According to r²SCAN, a P$_{\mathrm{Te}}$ center (next to 1 Al) in LaAlTe$_{2}$ in Pm (1 out of 12) has an a-axis lattice constant of 4.447 Å, a unit-cell parameter b of 4.383 Å, a lattice parameter c of 6.347 Å, an avg. dopant–NN distance of 2.359 Å and a volume change per atom of -2.448 %. According to r²SCAN, alpha-germanium(II) telluride has an a-axis lattice constant of 4.186 Å and a lattice parameter c of 11.08 Å. When GeTe (R3m) is measured, a = 4.164, c = 10.69 Å (rhombohedral, 298 K, hexagonal axes). At the r²SCAN level, a Sn$_{\mathrm{Ta}}$ center (next to 4 Ga, 8 Ta and 3 Zr) in ZrTa$_{3}$Ga$_{2}$ in Fmm2 (1 out of 18) shows an a-axis lattice constant of 5.161 Å, a unit-cell parameter b of 9.144 Å, a lattice parameter c of 8.958 Å, an average distance from the dopant site to its 15 nearest neighbors of 3.159 Å and a volume change per atom of 0.791 %. According to r²SCAN, ordered LaAu$_{2}$In$_{0.5}$Ga$_{1.5}$ in P-4m2 has an a-axis lattice constant of 4.495 Å and a lattice parameter c of 10.72 Å. At the r²SCAN level, Ba4PdCuZn2 in P-6m2 shows an a-axis lattice constant of 4.521 Å and a lattice parameter c of 17.19 Å. According to r²SCAN, In substituting for Ag in Ti3AgCu4 in Pmm2 (1 in 4) has an a-axis lattice constant of 2.659 Å, a unit-cell parameter b of 9.012 Å, a lattice parameter c of 4.753 Å, an average distance from the dopant site to its 12 nearest neighbors of 2.774 Å and a volume change per atom of 1.027 %. At the HSE06 level, BaPdS$_{6}$ in P-1 shows an a-axis lattice constant of 5.631 Å, a unit-cell parameter b of 5.952 Å, a lattice parameter c of 7.738 Å, a density of 3.004 g/cm³, an average distance from each atom to its closest neighbor of 2.213 Å and a mean interatomic distance between palladium and its 4 nearest neighbouring atoms of 2.360 Å. According to r²SCAN, a W$_{\mathrm{Ti}}$ center (site 2 of 2) in Ti$_{3}$NbGe$_{8}$ in C222 (1 out of 6) has an a-axis lattice constant of 8.642 Å, a unit-cell parameter b of 8.768 Å, a lattice parameter c of 5.012 Å, an average distance from the dopant site to its 10 nearest neighbors of 2.780 Å and a volume change per atom of -0.425 %. According to r²SCAN, AgAl4 in I4/mmm has an a-axis lattice constant of 2.868 Å, a lattice parameter c of 19.60 Å, a density of 4.447 g/cm³, an average distance from each atom to its closest neighbor of 2.813 Å and a min. internuclear distance of 2.802 Å. At the r²SCAN level, a Pt$_{\mathrm{Co}}$ center in CoAg$_{2}$Al$_{2}$ in R3m (1 out of 7) shows an a-axis lattice constant of 2.838 Å, a lattice parameter c of 32.92 Å, an average distance from the dopant site to its 12 nearest neighbors of 2.787 Å and a volume change per atom of 1.060 %. At the r²SCAN level, a Pt$_{\mathrm{Ni}}$ center (site 1 of 5) in MoNi$_{14}$Ga in P4/mmm (1 out of 28) shows an a-axis lattice constant of 5.011 Å, a lattice parameter c of 7.070 Å, an average distance from the dopant site to its 12 nearest neighbors of 2.535 Å and a volume change per atom of 1.565 %. At the r²SCAN level, a Zn$_{\mathrm{Pd}}$ center in PdNi$_{3}$GeSi in P3m1 (1 out of 6) shows an a-axis lattice constant of 3.960 Å, a lattice parameter c of 5.286 Å, an average distance from the dopant site to its 14 nearest neighbors of 2.660 Å and a volume change per atom of -0.336 %. At the PBEsol level, Ti$_{3}$Zn$_{3}$N in Fd-3m shows an a-axis lattice constant of 11.33 Å. At the HSE06 level, a Pb$_{\mathrm{Sn}}$ center in SnTiO$_{3}$ in P-1 (1 out of 6) shows an a-axis lattice constant of 3.692 Å, a unit-cell parameter b of 6.395 Å, a lattice parameter c of 6.802 Å, an average distance from the dopant site to its 3 nearest neighbors of 2.338 Å and a volume change per atom of 0.209 %. At the r²SCAN level, SrIr2P2 in P32 shows an a-axis lattice constant of 6.730 Å and a lattice parameter c of 7.108 Å. At the r²SCAN level, Sr3Al2Ge2 in Immm shows an a-axis lattice constant of 4.234 Å, a unit-cell parameter b of 4.872 Å, a lattice parameter c of 19.23 Å, a density of 3.869 g/cm³, an average distance from each atom to its closest neighbor of 2.905 Å and a min. internuclear distance of 2.551 Å. According to HSE06+D3, InSbSeTe$_{2}$ in R-3m has an a-axis lattice constant of 4.176 Å, a lattice parameter c of 59.80 Å, a density of 6.296 g/cm³, an average distance from each atom to its closest neighbor of 2.913 Å and an average spacing between adjacent layers of 9.967 Å. According to PBEsol, a Ga$_{\mathrm{In}}$ center (4-fold site) in MgMnIn$_{4}$S$_{8}$ in R3m (1 out of 8) (remark: not the ground state) has an a-axis lattice constant of 7.568 Å, a lattice parameter c of 18.24 Å, an average distance from the dopant site to its 4 nearest neighbors of 2.365 Å and a volume change per atom of -1.781 %. At the r²SCAN level, Ca$_{3}$GeN$_{3}$ in R-3 shows an a-axis lattice constant of 9.196 Å, a lattice parameter c of 9.302 Å, a density of 3.435 g/cm³, an average distance from each atom to its closest neighbor of 2.120 Å and a mean interatomic distance between germanium and its 3 nearest neighbouring atoms of 1.903 Å. When Ca3GeN3 (R-3) is measured, a = 9.208, c = 9.268 Å (powder X-ray diffraction). According to r²SCAN, an In$_{\mathrm{Sn}}$ center (6-fold site) in ordered SnGe$_{0.5}$Si$_{1.5}$N$_{4}$ in R3m (1 out of 4) has an a-axis lattice constant of 5.801 Å, a lattice parameter c of 14.65 Å, an average distance from the dopant site to its 6 nearest neighbors of 2.144 Å and a volume change per atom of 0.367 %. According to r²SCAN, Pd$_{5}$Sn$_{2}$ in C2/c has an a-axis lattice constant of 8.657 Å, a unit-cell parameter b of 12.58 Å and a lattice parameter c of 5.696 Å. At the r²SCAN level, Ir substituting for Nb in L12 NbRu3 in Pm-3m (1 in 8) shows an a-axis lattice constant of 3.864 Å, an average distance from the dopant site to its 12 nearest neighbors of 2.678 Å and a volume change per atom of -0.579 %. According to r²SCAN, PdGa5 in I4/mcm has an a-axis lattice constant of 6.426 Å and a lattice parameter c of 9.921 Å. As measured, PdGa5 (I4/mcm) has a = 6.448, c = 10.003 Å (diffraction). At the r²SCAN level, a Hf$_{\mathrm{Zr}}$ center (13-fold site) in Zr$_{6}$CoIn$_{2}$ in P-62m (1 out of 18) shows an a-axis lattice constant of 8.092 Å, a lattice parameter c of 3.407 Å, an average distance from the dopant site to its 13 nearest neighbors of 3.215 Å and a volume change per atom of -0.229 %. According to r²SCAN, a Be$_{\mathrm{Pd}}$ center (next to 2 Pd and 8 Ti) in Ti$_{3}$Pd$_{5}$ in P4/mmm (10% Be substitution) has an a-axis lattice constant of 3.264 Å, a lattice parameter c of 11.35 Å, an average distance from the dopant site to its 10 nearest neighbors of 2.728 Å and a volume change per atom of -1.571 %. According to r²SCAN, TiNbMo$_{6}$ in Amm2 has an a-axis lattice constant of 4.482 Å, a unit-cell parameter b of 6.331 Å and a lattice parameter c of 8.934 Å. At the PBEsol level, Au substituting for Ag (next to 6 Ag and 6 Co) in Co5Ag2Cu in P3m1 (25% Au) shows an a-axis lattice constant of 2.597 Å, a lattice parameter c of 16.85 Å, an average distance from the dopant site to its 12 nearest neighbors of 2.669 Å and a volume change per atom of 0.510 %. At the r²SCAN level, a Sc$_{\mathrm{Mg}}$ center (4-fold site) in Mg$_{3}$Nb$_{6}$O$_{11}$ in P-3m1 (1 out of 6) shows an a-axis lattice constant of 6.061 Å, a lattice parameter c of 7.485 Å, an average distance from the dopant site to its 4 nearest neighbors of 1.992 Å and a volume change per atom of 0.631 %. According to r²SCAN, a Re$_{\mathrm{Hf}}$ center in Hf$_{2}$Ge in I4/mcm (1 out of 16) has an a-axis lattice constant of 6.520 Å, a lattice parameter c of 5.301 Å, an average distance from the dopant site to its 15 nearest neighbors of 3.154 Å and a volume change per atom of -2.145 %. At the HSE06 level, chalcopyrite copper aluminium disulphide in I-42d shows an a-axis lattice constant of 5.330 Å and a lattice parameter c of 10.46 Å. When it is measured, a = 5.334, c = 10.444 Å (diffraction). According to HSE06, HfZrGe2O8 in Imm2 has an a-axis lattice constant of 6.559 Å, a unit-cell parameter b of 6.535 Å, a lattice parameter c of 6.143 Å, a density of 6.848 g/cm³, an average distance from each atom to its closest neighbor of 1.904 Å and a mean interatomic distance between zirconium and its 6 nearest neighbouring atoms of 2.076 Å. At the r²SCAN level, a Ti$_{\mathrm{Ga}}$ center (site 3 of 3) in ordered Ga$_{0.875}$Al$_{0.125}$As in R3 (1 out of 14) shows an a-axis lattice constant of 9.899 Å, a lattice parameter c of 11.98 Å, an average distance from the dopant site to its 4 nearest neighbors of 2.534 Å and a volume change per atom of 0.390 %.